Task: estimate the DFT (PBE) result for zirconium(IV) silicate (ZrSiO4) in I4_1/amd, No. 141 (-1.5% equibiaxial strain in (100)).
Answer: volume 11.0 A^3/atom
In the lab, unstrained ZrSiO4 (I41/amd) shows a volume of 10.91 Å³/atom (diffraction).

Task: estimate the DFT (PBEsol) result for Ca2ZrTiO6 in Amm2, No. 38.
Answer: volume 12.9 A^3/atom

Task: estimate the DFT (r2SCAN) result for CdSn5Se6 in Cmm2, No. 35.
Answer: volume 28.5 A^3/atom

Task: estimate the PET-MAD-S 1.6 (machine-learned potential) result for GaAlN2 in P3m1.
Answer: volume 10.9 A^3/atom

Q: What does DFT (PBEsol) give for Li2NbOsS6 in R-3, No. 148 (P = 6 GPa)?
A: The volume is 15.8 A^3/atom.

Task: estimate the PET-OMAD-S+D3(BJ) (machine-learned potential) result for silver monoiodide (AgI) in Fm-3m, No. 225 (+0.8% equibiaxial strain in (001)).
Answer: volume 25.8 A^3/atom
In the lab, unstrained AgI (P6mm) shows a volume of 34.45 Å³/atom (diffraction).

Task: estimate the DFT (PBE) result for NbAlC2 in P4/mmm.
Answer: volume 10.6 A^3/atom

Q: What does GFN1-xTB (tight binding) give for h-boron nitride in P6_3/mmc, No. 194 (uniaxial [1-100] strain of +1%)?
A: The volume is 9.3 A^3/atom.
In the lab, unstrained BN (P63/mmc) shows a volume of 9.04 Å³/atom (diffraction).